Computed values

Crystal; Symmetry; System; experiment; Method; Remark; Result
beta-Ga₂O₃; -; phosphorus dopant on an oxygen site (site 1 of 3), 1 in 18; -; SevenNet-0 (machine-learned potential); -; substitution energy 5.77 eV
NiAs-type BiNi; P63/mmc; (10-10) surface, 7.1 Å film; -; PBE; doubtful: it includes the strain energy of another functional's geometry; surface energy 0.70 J/m2
Sn₂AuLi; No. 164; indium dopant on a lithium site, 1 in 9; -; PBEsol; doubtful; substitution energy 0.76 eV
B1 RbCl; -; (001) surface plane, 16.3 Å film; RbCl (Fm-3m): electron affinity 0.5 eV (film, photoelectric yield with synchrotron radiation); PBEsol; -; electron affinity 1.26 eV
Zn₂CdCaO₄; No. 38; -; -; BLYP+D3; -; "transverse speed of sound in a polycrystal 1.801 km/s; elastic Debye temperature 244.8 K"
Ti₃Zr₂HfN₆; No. 12; -; -; PET-OMAD-S (machine-learned potential); -; lowest optical phonon at the zone centre (negative if imaginary) 128.2 cm⁻¹
FeCrO₃; No. 148; neutral chromium on the iron site, 40-atom cell; -; PBE; -; calculated gap between filled and empty levels 0.090 eV
AlV₂O₄; No. 74; titanium dopant on a vanadium site (6-fold site), 1 in 8; -; r2SCAN; -; "density of states within about 0.4 eV of the Fermi level 0.249 states/eV per atom; spin polarisation near the Fermi level 98.68 %; net spin moment of the cell 19 μB; largest spin moment on one atom 2.399 μB"
PtNiCu2; Cm; (010) surface, 6.6 Å film; -; BLYP; -; work function 4.09 eV
YTe₃; No. 63; 2D slab, 2 layers; -; rev-vdW-DF2; -; work function 4.93 eV
WC-type NbN; -; neutral interstitial hydrogen atom, 36-atom cell; -; PBEsol; -; density of states within about 0.4 eV of the Fermi level 0.098 states/eV per atom
ZnHg₄CdSe₃Te₃; No. 8; -; -; SevenNet-l3i5 (machine-learned potential); -; volume 32.5 Å³/atom
BiMg; -; (112̄0)-oriented film, about 9 Å thick, with Cd for the outermost Mg; -; PBE; -; calculated band gap 0.00 eV
stishovite (SiO₂); -; phosphorus dopant on an oxygen site, 1 in 16; undoped SiO2 (P42/mnm): optical gap 8.75 eV (single crystal, 290 K, optical absorption threshold); WC; -; "calculated widest gap near the Fermi level 1.145 eV; calculated gap between filled and empty levels 0.803 eV"
CrB-type SrSi; No. 63; (100) surface plane, 9.6 Å film; -; PBE; -; surface energy 0.88 J/m2
V₄Ta; No. 12; (110) surface plane, 4.1 Å film; -; PBE; -; "mean distance to the nearest neighbour 2.338 Å; distance between the film's outermost nuclei 2.797 Å; shortest distance between two atoms 2.266 Å"